Simulation summary

## zircon-type scandium vanadate(110), thickness t = 4.8 Å
GW (G₀W₀@PBE) results
computed direct band gap: 5.876 eV
measured: bulk ScVO4 (I41/amd): optical gap = 3.49 eV (77 K, lowest band of the luminescence excitation spectrum)

## BaMg2O3(100) (Immm), thickness t = 3.5 Å
HISS results
computed direct band gap: 4.124 eV

## Sc2AlNbO7 (Cm), (010) surface, 8.9 Å film
HSE06 hybrid DFT results
computed direct band gap: 5.490 eV

## AgAlO2 (silver aluminate) (I-42d), (110) surface, thickness t = 8.7 Å
r2SCAN meta-GGA results
computed direct band gap: 1.540 eV

## Hg3Zn2Te5 (R3m), (11-20) surface, 4.5 Å film
HISS results
computed direct band gap: 2.613 eV

## Li2PbF6 (lithium hexafluoroplumbate) (P-31m), (11-20) surface, thickness t = 5.0 Å
r2SCAN meta-GGA results
computed direct band gap: 3.287 eV

## GaBAs2(11-20) (P3m1), thickness t = 11.0 Å
PBEsol+D3(BJ) results
computed direct band gap: 0.965 eV

## SrPb2O2Cl2 (C2/m), sheet, 1 layer
DFT-LDA results
computed direct band gap: 3.004 eV

## MgCd5Te6 (Cm), (010) surface, 13.7 Å film
r2SCAN meta-GGA results
computed direct band gap: 1.880 eV

## KHg2AlS4(100) (I222), thickness t = 12.8 Å
vdW-DF2 results
computed direct band gap: 1.973 eV

## CaAgF3(11-20) (R3c), thickness t = 5.9 Å
HSE06 hybrid DFT results
computed direct band gap: 4.475 eV

## RbAg2Cl3, (010)-oriented slab, ca. 8 Å thick, in the ordered crystal's own setting, outermost Ag sites occupied by Na
HISS results
computed direct band gap: 5.200 eV

## HgGa4As4S(11-20) (R3m), thickness t = 6.0 Å
HSEsol results
computed direct band gap: 1.398 eV

## BaScAuTe3 (Cmcm), (110) surface, 4.2 Å film
HSE06 hybrid DFT results
remark: doubtful: the cells may differ in a second way, such as a distortion that only some of them made, so their differences needn't come from the stated change
computed direct band gap: 1.263 eV

## WReS4 (P-1), 2D form, 2 layers thick
rev-vdW-DF2 results
remark: doubtful: the gap is so narrow that the bands may be crossed or inverted
computed direct band gap: 0.247 eV

## ordered Ga0.2Al0.8P0.2Sb0.8(100) (Imm2), thickness t = 4.3 Å
HISS results
computed direct band gap: 2.400 eV

## CuSe2Cl (P21/c), sheet, 5 layers
PBEsol+D3 results
computed direct band gap: 0.788 eV
measured: bulk CuSe2Cl (P21/c): band gap = 1.45 eV

## InAl2PSb2(11-20) (P3m1), thickness t = 8.5 Å
DFT (PBEsol) results
computed direct band gap: 1.049 eV

## KBiTe2 (R-3m)
HSE06 hybrid DFT results
computed direct band gap: 1.861 eV

## ZnAs2F12 (P-1)
DFT-LDA results
computed direct band gap: 4.100 eV

## B2PSb(11-20) (R3m), thickness t = 8.6 Å
sX-LDA results
computed direct band gap: 0.944 eV

## Cs2AgGaCl6(110) (Fm-3m), thickness t = 14.3 Å
r2SCAN meta-GGA results
computed direct band gap: 1.945 eV

## Ca2LuSbO6(11-20) (R-3), thickness t = 5.7 Å
r2SCAN meta-GGA results
computed direct band gap: 2.694 eV

## CdHg2SeTe2(100) (Imm2), thickness t = 9.0 Å
r2SCAN meta-GGA results
computed direct band gap: 0.910 eV

## Sc2Te3 (scandium(III) telluride) (Fddd)
TASK results
computed direct band gap: 0.781 eV

## C2N2H5Cl (Cmc21)
rVV10 results
computed direct band gap: 4.735 eV

## CaTlSbCl6 (P312)
HSEsol results
computed direct band gap: 4.067 eV

## SbAsTe3 (Pnma), 2D form, 1 layer thick
TASK results
computed direct band gap: 1.355 eV

## RuFeP4(110) (P2/m), thickness t = 9.7 Å
HISS results
computed direct band gap: 0.420 eV

## NaAlSe2 (I4/mcm)
GW (G₀W₀@r2SCAN) results
computed direct band gap: 4.022 eV

## CuGa2AsTe2(100) (I-4m2), thickness t = 8.3 Å
HSE06 hybrid DFT results
computed direct band gap: 0.701 eV

## HgS (mercury sulfide) (Pmn21), (100) surface, thickness t = 9.6 Å
DFT (PBEsol) results
computed direct band gap: 0.314 eV
measured: bulk HgS (α (cinnabar, hexagonal), P3121): band gap = 2.0 eV